[DFT (LDA)] tetragonal Mg2LaZn2 [I4/mmm], -2% (110) biaxial strain: average volume per atom = 21.1 Å³ per atom
[DFT-PBEsol] triclinic CaIn2PbIBr5 [P1]: average volume per atom = 36.5 Å³ per atom
[DFT-r2SCAN] Cu3Au-type PdCu3, at p = 4.5 GPa: average volume per atom = 12.1 Å³ per atom; vs expt.: PdCu3 (Pm-3m) at ambient pressure: volume = 12.56 Å³/atom (diffraction)
[r2SCAN-L] orthorhombic IrPS [Pmn2_1]: average volume per atom = 15.9 Å³ per atom
[r2SCAN+D3(BJ)] BiSbAs2 [R3m]: average volume per atom = 28.0 Å³ per atom
[PET-OMAD-S (machine-learned potential)] orthorhombic CsRb2KH4 [Cmmm]: average volume per atom = 26.2 Å³ per atom
[HSE06+D3(BJ)] trigonal TaVCSe2 [P3m1]: average volume per atom = 14.9 Å³ per atom
[HSE12s] tetragonal Ag2Zn [I4/mmm], +2.4% (100) biaxial strain: average volume per atom = 17.0 Å³ per atom